First-principles data

rock-salt GaP by PET-MAD-S 1.6 (machine-learned potential) → V/N 16.7 Å3/atom; vs experiment: GaP (F-43m): volume 20.24 Å³/atom (diffraction)
zinc-blende ZnS, +1.5% shear strain between [001] and [110] by PET-MAD-S 1.6 (machine-learned potential) → ΔE vs. the undeformed cell 0.627 meV/atom, tangential stress 0.699 GPa
Hf2ZrTiO8 (R3m), at 8 GPa by HSE → calculated direct gap Eg,dir 3.751 eV
ZnCdIn4O8 (F-43m) by r²SCAN → formation energy per atom -1.74 eV/atom